Simulation summary

Formula	Space group	Theory	Remark	Formation enthalpy [eV/atom]	experimental value
ordered Ba₂PdTe₀.₂₅S₀.₇₅	C2/m	HSE06 hybrid DFT	-	-1.3	-
LaCN2Cl	P21/m	DFT (PBEsol)	-	-1.3	-
Cu₂ZrS₃	C2/m	DFT (PBEsol)	-	-0.9	-
wolframite-type MgMoO4	P2/c	DFT (PBEsol)	-	-2.3	MgMoO4 (C2/m): formation enthalpy -329.9 kcal/mol, or -2.384 eV/atom (298 K)
SrMgAu	Pnma	HSE06 hybrid DFT	doubtful: it includes the strain energy of another functional's geometry	-0.6	-
Ba₂MnO₃	C2/c	r2SCAN+rVV10	not the ground state; doubtful: it includes the strain energy of another functional's geometry	-2.6	-
Sc₄TiO₄Se₄	C2/m	AM05	doubtful: it includes the strain energy of another functional's geometry	-2.6	-
Ti₂V₆C₄AsP₃	Cm	HSE06 hybrid DFT	doubtful: it includes the strain energy of another functional's geometry	-0.9	-
ordered Ba₁.₅Sr₀.₅RhH₅	Pmm2	PET-OMat-S (machine-learned potential)	-	-0.5	-
La₄AlInO	I4mm	vdW-DF-cx	doubtful: it includes the strain energy of another functional's geometry	-1.1	-
Ti3VN2	Imma	PET-OMAD-S (machine-learned potential)	-	-1.4	-
Mg₆Te₅Se	C2/m	r2SCAN meta-GGA	-	-1.1	-
ordered Ca₂Co₂Si₀.₅Ge₀.₅N	C2/m	DFT (PBEsol)	-	-0.7	-
PdGa₄Al	I4/mcm	PET-OMat-S (machine-learned potential)	-	-0.3	-
brannerite UTi₂O₆	-	r2SCAN meta-GGA	doubtful: it includes the strain energy of another functional's geometry	-3.5	formation enthalpy -2978 kJ/mol (for the composition U₀.₉₇Ti₂.₀₃O₆, at 298 K, by oxide melt solution calorimetry)
ordered Mg₀.₄Cd₀.₂Zn₀.₄Te	I-4m2	DFT (PBEsol)	-	-0.6	-